Simulation summary

Within DFT (r2SCAN), Ba2ThO4 (Pbam) is found to have a calculated density of 7.01 g/cm3, an E_hull (compound itself excluded from the hull) of -20 meV per atom and a cohesive energy of 6.45 eV per atom.

Na3FeSnS5 (C222) was studied in DFT (r2SCAN), where its enthalpy of formation equals -0.87 eV per atom.

Cs3CoO3Br (P-1) was studied in r²SCAN+U, where its net spin moment equals 0.00 Bohr magnetons per atom.

Within r²SCAN+U, MgMnFeF6 (P42nm) is found to have a calculated density of 3.81 g/cm3 and an E_hull (compound itself excluded from the hull) of 7 meV per atom.

AgAuS (C2/m) was studied in r²SCAN+rVV10, where its bulk modulus B_0 equals 47 GPa.

Mg2MnWO6 (Pc) was studied in r²SCAN+U, where its calculated density equals 6.08 g/cm3 and its E_hull (compound itself excluded from the hull) equals 43 meV per atom.

Rb2LiInF6 (C2/c) (spin-unpolarized) was studied in DFT (r2SCAN), where its calculated density equals 3.47 g/cm3 and its cohesive energy equals 4.04 eV per atom.

CdGa2Te2Se2 (C2) was studied in hybrid DFT (HSE06), where its calculated band-gap energy equals 1.92 eV.

Within DFT (PBE), TiNb3 (Fm-3m) is found to have a calculated density of 7.60 g/cm3, a cohesive energy of 6.52 eV per atom and a DOS at the Fermi level of 2.01 per eV per atom.

K4Cd2SnAs4 (I-42m) was studied in DFT (r2SCAN), where its calculated density equals 3.96 g/cm3, its E_hull (compound itself excluded from the hull) equals 37 meV per atom and its cohesive energy equals 2.36 eV per atom.

Within DFT (r2SCAN), V3CAs (Pnma) is found to have an enthalpy of formation of -0.52 eV per atom.

CaPtGe (Pnma) was studied in DFT (PBE), where its enthalpy of formation equals -0.91 eV per atom.

Within DFT (r2SCAN), HfMnRh2 (P4/mmm) is found to have a net spin moment of 0.00 Bohr magnetons per atom.

Within DFT (r2SCAN), Li5Mn3N4 (P-42m) is found to have an enthalpy of formation of -0.56 eV per atom.

Within r²SCAN+U fit to orders, mean field, KCoF4 (Cmcm) (transition: Néel) is found to have a MFA antiferromagnetic transition temperature T_N by energy-mapping analysis of 483 K.

BaCoSi2O6 (I4/mmm) was studied in r²SCAN+rVV10, where its enthalpy of formation equals -2.75 eV per atom.

CrVO3 (R32) was studied in r²SCAN+U, where its calculated direct gap E_g^dir equals 1.22 eV.

Within DFT (PBE), SrRu2B2 (Fddd) is found to have an enthalpy of formation of -0.28 eV per atom.

Within r²SCAN+rVV10, Pm3Ac2As2S2 (P-3m1) is found to have an enthalpy of formation of -1.84 eV per atom.

Sc2VSi2 (Immm) was studied in DFT (PBE), where its largest local moment equals 1.69 Bohr magnetons, its μ_0M equals 0.32 T, its magnitude of the spin polarization at the Fermi level equals 25 % and its energy by which FM order is favored over the best competing order equals 12 meV per magnetic atom.

Within DFT (r2SCAN), LiTcGe4 (I4/mcm) (spin-unpolarized) is found to have an enthalpy of formation of -0.09 eV per atom.

Co(OH)F (Pmn2_1) was studied in a study of an altermagnet's splitting in HSE06 (with r²SCAN+U+rVV10's k-mesh correction), where its average altermagnetic spin splitting (HSE06) equals 0.028 eV.

Within DFT (r2SCAN), W6Co16Si7 (Fm-3m) is found to have an average volume per atom of 11.4 Å^3/atom.

As measured, Sr2Si (Pnma) has a volume of 33.35 Å³/atom (diffraction). cubic Sr2Si was studied in r²SCAN+rVV10, where its average volume per atom equals 36.6 Å^3/atom.